Simulation summary

1. Cu2GeTeS2 (Cc): r²SCAN cell volume per atom 20.9 Å³ per atom
2. Bi12GeO20 (I23): HSEsol cell volume per atom 15.5 Å³ per atom; vs experimental value: volume = 15.82 Å³/atom (diffraction)